The (110) surface of zircon-type ScPO4 (space group I41/amd) (9.4 Å film) was studied in DFT-PBE, where its mean nearest-neighbour (NN) spacing equals 1.654 Å, its film thickness t from the outermost nuclear positions equals 8.895 Å and its shortest interatomic distance equals 1.545 Å.
Li2CaSi (space group P4/mmm) was studied in DFT-PBE, where its lowest zone-center optical phonon frequency (negative if imaginary) equals 127.4 1/cm.
Within DFT-PBE, L10 MnGa (space group P4/mmm) is found to have a total magnetic moment per atom of 1.16 μB per atom.
rhombohedral YScLaSbO6 (space group R3, No. 146) was studied in DFT-PBE (remark: doubtful: the cell and its end members may not have kept one structure), where its ΔH_mix relative to LaScY2O6 (R3) and LaScSb2O6 (R3) equals 70.69 meV atom⁻¹.
A (100)-oriented slab of Hg2Ca3 (ca. 8 Å thick, outermost mercury exchanged for magnesium) was studied in DFT-PBEsol, where its calculated band gap Eg equals 0.00 eV.
Within DFT-PBEsol, a neutral Ge vacancy in Heusler LiPd2Ge (space group Fm-3m) (32-atom cell) (remark: doubtful: the average over energy may be far from the value at the Fermi level itself, and can even change the other way) is found to have a mean density of states in a window of roughly ±0.4 eV centred on EF of 0.457 states/eV per atom.
In the lab, InP (F-43m) shows an electron affinity of 4.4 eV (300 K). The (10-10) surface of wurtzite InP (space group P63mc) (7.1 Å film) was studied in DFT-PBE, where its EA equals 3.67 eV.
Experimentally, CsCl (Pm-3m) has an ionisation energy of 7.71 eV (photoelectric threshold). the B1 CsCl (110) surface (film 7.3 angstroms in thickness) was studied in DFT-HSE06, where its E_vac − E_VBM equals 6.28 eV.
A Te_P center in trigonal Al3NPAs (space group P3m1, No. 156) (substituted fraction x = 1/4) was studied in DFT (LDA) (remark: doubtful: it includes the strain energy of another functional's geometry), where its substitution energy E_sub equals 1.46 eV.
Within PET-MAD-S 1.6 (machine-learned potential), orthorhombic W12NbTa (space group Cmmm, No. 65) is found to have a volume of 16.2 Å^3/atom.
Experiment gives Ga2AsP (alloy, F-43m) a band gap of 2.0 eV (300 K). Within GW (G₀W₀@PBE), CuAu-ordered Ga2AsP (space group P-4m2, No. 115) is found to have a calculated band gap Eg of 1.57 eV.
Within r²SCAN+D3(BJ), HgZn5Se6 (space group Pm) (remark: doubtful: it includes the strain energy of another functional's geometry) is found to have a formation enthalpy of -0.72 eV atom⁻¹.
The (111) surface of diamond cubic Si (space group Fd-3m) (9.4 Å film, hydrogen-capped) was studied in DFT-PBE, where its E_vac − E_VBM equals 4.84 eV.
In experiments on HZn2AsO5 (P-1), the volume is 11.64 Å³/atom (diffraction). Within DFT-r2SCAN, paradamite (HZn2AsO5) is found to have a volume of 11.6 Å^3/atom.
Within DFT-PBE, a neutral Cu interstitial in GeSi2N4 (space group P21/m) (28-atom cell) is found to have a calculated largest eigenvalue gap in the neighborhood of the Fermi level of 1.916 eV and a calculated energy separation between the highest filled and lowest empty states of 0.000 eV.
Within PBE+D3(BJ), a Br_Te center in trigonal Ga4TeSe3 (space group P3m1, No. 156) (substituted fraction x = 1/4) is found to have a unit-cell parameter a of 3.844 Å, a unit-cell parameter c of 16.06 Å, a mean distance between the dopant and its 3 nearest neighbours of 2.666 Å and a ΔV_atom/V_atom of -0.750 %.
An As_Ga[0] center in rhombohedral GaBAs2 (space group R3m, No. 160) (28-site supercell, all Δμ = 0 relative to the elemental phases) was studied in DFT (LDA) (remark: doubtful: it includes the strain energy of another functional's geometry), where its energy of formation equals 1.86 eV.
Within DFT-PBEsol, fcc La (space group Fm-3m) is found to have a mean density of states in a window of roughly ±0.4 eV centred on EF of 1.625 states/eV per atom.
A 2D form of monoclinic MoW4S10 (space group Cm, No. 8) (1 ML) was studied in HSE06+D3(BJ)-ATM, where its E_vac − E_VBM equals 6.16 eV.
The (010) surface of Hf3SiO8 (space group Cmmm) (9.9 Å film) was studied in DFT-PBEsol, where its E_vac − E_VBM equals 7.13 eV.
Within DFT-PBE, Cl substituting for O (next to 1 Se and 1 V) in VSeO4 (space group P21/c) (6.25% Cl) is found to have a net spin magnetisation per cell of 5 μB and a maximum local spin moment of 1.529 μB.
Within DFT-PBEsol, a V_W[0] center (site 1 of 7) in monoclinic W7TaN8 (space group Pm, No. 6) (32-atom supercell) is found to have a mean density of states in a window of roughly ±0.4 eV centred on EF of 0.380 states/eV per atom.
In experiments on ZnO (P63mc), the ionisation energy is 7.7 eV (hole-blocking layer, quoted as HOMO level). Within DFT-PBEsol, the (110) surface of ZnO (space group F-43m) (4.8 Å film) is found to have an E_vac − E_VBM of 5.89 eV.
Within DFT-PBEsol, N substituting for P (next to 3 Al and 1 In) in In5Al3P2Sb6 (space group Pm) (1 in 4) is found to have a substitution energy E_sub of 0.81 eV.